Calculated properties

Formula	Space group	Case	Functional	Remark	Result	experiment
trigonal SbI₃	-	tellurium-for-iodine substitution, 1-in-24 replacement	rev-vdW-DF2	-	theoretical widest band gap in the vicinity of the Fermi level 1.626 eV; theoretical electronic gap between occupied and empty levels 0.135 eV	undoped SbI3 (R-3): band gap = 2.3 eV
BeZn3Te4	P-43m	I substituting for Te, 1 in 16	DFT-HSE06	-	theoretical widest band gap in the vicinity of the Fermi level 2.542 eV; theoretical electronic gap between occupied and empty levels 0.000 eV	-
K₂BaBiH	P2/m, no. 10	cesium-for-barium substitution, 1-in-6 replacement	OFR2	-	theoretical widest band gap in the vicinity of the Fermi level 0.795 eV; theoretical electronic gap between occupied and empty levels 0.000 eV	-
ordered WS₀.₅Te₁.₅	P3̄m1, no. 164	molybdenum-for-tungsten substitution (next to 6 Te), 1-in-12 replacement	B3PW91	doubtful	theoretical widest band gap in the vicinity of the Fermi level 0.996 eV; theoretical electronic gap between occupied and empty levels 0.996 eV	-
ordered Cd₀.₇₅Zn₀.₂₅Se₀.₇₅Te₀.₂₅	R3m, no. 160	neutral tellurium vacancy, 32-atom host supercell	DFT (LDA)	-	theoretical widest band gap in the vicinity of the Fermi level 1.163 eV; theoretical electronic gap between occupied and empty levels 1.163 eV	-
ScVO₄	Cmcm, no. 63	hafnium-for-vanadium substitution, 1-in-6 replacement	DFT-r2SCAN	-	theoretical widest band gap in the vicinity of the Fermi level 3.114 eV; theoretical electronic gap between occupied and empty levels 0.097 eV	undoped ScVO4 (I41/amd): optical gap = 3.49 eV (77 K, lowest band of the luminescence excitation spectrum)
AgAlSSe	I212121	Cl substituting for Se, 1 in 8	DFT-r2SCAN	-	theoretical widest band gap in the vicinity of the Fermi level 1.766 eV; theoretical electronic gap between occupied and empty levels 0.000 eV	-
K2Se5	C2/m	neutral Se vacancy (5-fold site), 28-atom cell	DFT-HSE06	-	theoretical widest band gap in the vicinity of the Fermi level 1.604 eV; theoretical electronic gap between occupied and empty levels 1.604 eV	-
ordered Al₂Ge₀.₅Si₀.₅O₅	Amm2, no. 38	-	DFT-r2SCAN	-	theoretical widest band gap in the vicinity of the Fermi level 5.252 eV; theoretical electronic gap between occupied and empty levels 5.252 eV	-
ilmenite-type CuVO₃	R3̄, no. 148	iridium-for-copper substitution, 1-in-8 replacement	DD-RSH-CAM	doubtful: the cells may be in different spin or electronic states, so their differences needn't come from the stated change	theoretical widest band gap in the vicinity of the Fermi level 1.977 eV; theoretical electronic gap between occupied and empty levels 1.977 eV	-
SnC₂O₄	C2/c, no. 15	lead-for-tin substitution, 1-in-6 replacement	rVV10	-	theoretical widest band gap in the vicinity of the Fermi level 2.503 eV; theoretical electronic gap between occupied and empty levels 2.503 eV	-
α-NiMoO₄	-	antimony-for-nickel substitution (site 2 of 2), 1-in-4 replacement	DFT-HSE06	-	theoretical widest band gap in the vicinity of the Fermi level 1.558 eV; theoretical electronic gap between occupied and empty levels 0.000 eV; total spin moment m_s of the cell 5 Bohr magnetons; maximum local spin moment 1.757 Bohr magnetons	undoped NiMoO4 (C2/m): optical gap = 2.81 eV (powder, UV-Vis diffuse reflectance)
Zn₃Mo₂O₉	P2₁/m, no. 11	tellurium-for-zinc substitution (site 2 of 3), 1-in-6 replacement	DD-RSH-CAM	-	theoretical widest band gap in the vicinity of the Fermi level 3.397 eV; theoretical electronic gap between occupied and empty levels 3.397 eV	-
FrKCl₂	R3̄m, no. 166	barium-for-potassium substitution, 1-in-7 replacement	DFT-HSE06	doubtful: the moment doesn't fit the electron count, so bands are partly filled on this k-mesh	theoretical widest band gap in the vicinity of the Fermi level 5.381 eV; theoretical electronic gap between occupied and empty levels 0.000 eV; total spin moment m_s of the cell 0.750 Bohr magnetons; maximum local spin moment 0.108 Bohr magnetons	-
ordered GaAs₀.₂₅Sb₀.₇₅	Cm, no. 8	aluminum-for-gallium substitution (site 2 of 6), 6.25% Al substitution	GW (G0W0@r2SCAN)	-	theoretical widest band gap in the vicinity of the Fermi level 0.694 eV; theoretical electronic gap between occupied and empty levels 0.694 eV	undoped GaAs0.25Sb0.75 (alloy, F-43m): band gap = 0.68 eV (polycrystal, 300 K, optical)
B8 MgTe	-	germanium-for-tellurium substitution, 6.25% Ge substitution	LAK	-	theoretical widest band gap in the vicinity of the Fermi level 0.760 eV; theoretical electronic gap between occupied and empty levels 0.760 eV	undoped MgTe (phase not stated): band gap = 3.49 eV
In2AlAs3	P1	Ge substituting for In (site 1 of 4), 1 in 12	DFT-HSE06	-	theoretical widest band gap in the vicinity of the Fermi level 0.751 eV; theoretical electronic gap between occupied and empty levels 0.000 eV	-
ordered MoSe₁.₂₅Te₀.₇₅	Cm, no. 8	-	HSE06+D3(BJ)	-	theoretical widest band gap in the vicinity of the Fermi level 1.159 eV; theoretical electronic gap between occupied and empty levels 1.159 eV	-
BaMgO2	P4/nmm	H substituting for O (6-fold site), 1 in 16	DFT-HSE06	-	theoretical widest band gap in the vicinity of the Fermi level 3.725 eV; theoretical electronic gap between occupied and empty levels 0.000 eV	-
NaCaIrH6	F-43m	neutral H interstitial, 72-atom cell	N12	-	theoretical widest band gap in the vicinity of the Fermi level 3.212 eV; theoretical electronic gap between occupied and empty levels 0.000 eV	-
InGa6AlP8	P1	neutral Ga vacancy (site 2 of 6), 32-atom cell	DFT-HSE06	-	theoretical widest band gap in the vicinity of the Fermi level 0.606 eV; theoretical electronic gap between occupied and empty levels 0.000 eV	-
hexagonal Ge2Bi2Te5	P-3m1	As substituting for Te (next to 3 Bi and 3 Ge), 1 in 20	DFT (LDA)	-	theoretical widest band gap in the vicinity of the Fermi level 0.645 eV; theoretical electronic gap between occupied and empty levels 0.000 eV	-
1T-SnSe₂	P3̄m1, no. 164	silicon-for-selenium substitution, 1-in-18 replacement	DFT-HSE06	-	theoretical widest band gap in the vicinity of the Fermi level 0.389 eV; theoretical electronic gap between occupied and empty levels 0.389 eV	undoped SnSe2 (P-3m1): band gap = 1.02 eV
Mg₂C₃	Pnnm, no. 58	-	mBJ	-	theoretical widest band gap in the vicinity of the Fermi level 2.421 eV; theoretical electronic gap between occupied and empty levels 2.421 eV	-
Ba₂TlNbO₆	R3̄, no. 148	neutral oxygen vacancy, 30-atom host supercell	SOGGA11	-	theoretical widest band gap in the vicinity of the Fermi level 2.231 eV; theoretical electronic gap between occupied and empty levels 2.231 eV	-
B₅N₂P₂As	I4̄m2, no. 119	selenium-for-phosphorus substitution, 10% Se substitution	DFT-HSE06	-	theoretical widest band gap in the vicinity of the Fermi level 0.743 eV; theoretical electronic gap between occupied and empty levels 0.000 eV	-
Si₄C	C2, no. 5	-	rSCAN	-	theoretical widest band gap in the vicinity of the Fermi level 0.758 eV; theoretical electronic gap between occupied and empty levels 0.758 eV	Si0.8C0.2 (alloy, amorphous): band gap = 2.0 eV (film, plasma-deposited from SiH4 and C2H4)
Li₂BaSiSSe₃	Cm, no. 8	-	DFT-r2SCAN	-	theoretical widest band gap in the vicinity of the Fermi level 2.531 eV; theoretical electronic gap between occupied and empty levels 2.531 eV	-
AgAlS₂	P3m1, no. 156	-	DFT-HSE06	-	theoretical widest band gap in the vicinity of the Fermi level 2.842 eV; theoretical electronic gap between occupied and empty levels 2.842 eV	AgAlS2 (I-42d): band gap = 3.13 eV (single crystal, room-temperature gap)
clinopyroxene MgGeO₃	C2/c, no. 15	phosphorus-for-oxygen substitution (site 2 of 3), 1-in-24 replacement	DFT-HSE06	-	theoretical widest band gap in the vicinity of the Fermi level 1.776 eV; theoretical electronic gap between occupied and empty levels 1.776 eV; total spin moment m_s of the cell 1 Bohr magnetons; maximum local spin moment 0.384 Bohr magnetons	undoped MgGeO3 (Pbca): optical gap = 5.68 eV (polycrystal, 295 K, diffuse reflectance)
Na₂H₄AlO₄Cl	P4/nmm, no. 129	neutral aluminum vacancy, 48-atom host supercell	TM	-	theoretical widest band gap in the vicinity of the Fermi level 1.831 eV; theoretical electronic gap between occupied and empty levels 0.860 eV	-
Ca₆Sn₂O	Fm3̄m, no. 225	-	DFT-HSE06	-	theoretical widest band gap in the vicinity of the Fermi level 0.670 eV; theoretical electronic gap between occupied and empty levels 0.670 eV	-